{"formula": "LaFe4P12", "sg": "Im-3", "case": "As substituting for P, 1 in 24", "xc": "PBE", "ΔE_sub [eV]": 0.54}
{"formula": "orthorhombic SnO", "sg": "Pmn2₁", "case": "atomically thin sheet, 4-layer-thick film", "xc": "HSE06@PBE", "calculated electronic band gap [eV]": 2.31, "lab value": "SnO (P4/nmm): optical gap = 4.2 eV (nanostructure, 1 layer, electron energy-loss onset)"}
{"formula": "rhombohedral NiFe", "sg": "R3̄m", "case": "(112̄0) surface, film 6.2 angstroms in thickness", "xc": "PBEsol", "magnetic moment [Bohr magnetons per atom]": 1.73}
{"formula": "trigonal HgZnTe₂", "sg": "P3m1", "xc": "PBEsol", "a [angstrom]": 4.435, "c [angstrom]": 7.327}
{"formula": "monoclinic PdNiSi₂", "sg": "P2₁/m", "case": "(010) surface, film 10.1 angstroms in thickness", "xc": "PBE", "WF [eV]": 4.68}
{"formula": "monoclinic NiWO₄", "sg": "P2/c", "case": "(001) surface, film 7.4 angstroms in thickness", "xc": "r2SCAN", "highest spin magnetic moment among all atomic sites [μB]": 1.659}
{"formula": "orthorhombic TiSi", "sg": "Cmmm", "case": "(100) surface, film 14.5 angstroms in thickness", "xc": "PW91", "calculated electronic band gap [eV]": 0.00, "lab value": "bulk TiSi (Pnma): band gap = 0 eV (metallic, no gap)"}
{"formula": "rhombohedral Li₂TaNbO₆", "sg": "R3", "case": "Mo_Ta defect, 1-in-4 replacement", "xc": "PBE", "total magnetization of the cell [μB]": 0.998, "highest spin magnetic moment among all atomic sites [μB]": 0.637}
{"formula": "HfSnZrTiS8", "sg": "P2/m", "xc": "MACE-MPA-0 (machine-learned potential)", "remark": "doubtful: it includes the strain energy of another functional's geometry", "E_f [eV atom⁻¹]": -1.14}
{"formula": "B33 ZrNi", "case": "(001) surface, film 10.0 angstroms in thickness", "xc": "SevenNet-0 (machine-learned potential)", "specific surface energy [J m-2]": 1.72}
{"formula": "ScAl3O6", "sg": "R3", "case": "Zr substituting for Sc, 1 in 4", "xc": "PBE+D2", "calculated widest gap in the density of states around E_F [eV]": 5.000, "calculated energy gap between occupied and unoccupied states [eV]": 0.000}
{"formula": "tetragonal Ta₂N", "sg": "I4₁/amd", "case": "(110) surface, film 4.6 angstroms in thickness", "xc": "LDA", "DOS within ~0.2 eV of E_F [states/eV per atom]": 0.853}
{"formula": "rhombohedral TiBiFe₂O₆", "sg": "R3", "xc": "PBEsol", "remark": "not the ground state; doubtful", "DOS within ~0.4 eV of E_F [states/eV per atom]": 0.467, "spin polarization near the Fermi level [%]": -80.90}
{"formula": "monoclinic Al₂Si₂O₇", "sg": "C2/c", "case": "(001) surface, film 13.2 angstroms in thickness", "xc": "HSE06@PBE", "calculated minimum vertical band gap [eV]": 6.622}
{"formula": "monoclinic Ge₃Si₅", "sg": "C2/c", "case": "neutral Ge_Si defect (site 3 of 3), 32-atom cell, Si-rich growth conditions", "xc": "PBEsol", "remark": "doubtful: it includes the strain energy of another functional's geometry", "E_f [eV]": -0.07}
{"formula": "orthorhombic HfTaN₂", "sg": "Amm2", "case": "neutral V_Hf defect (site 1 of 2), 36-atom supercell, referenced to the pure elements", "xc": "PBEsol", "remark": "doubtful", "E_f [eV]": 2.72}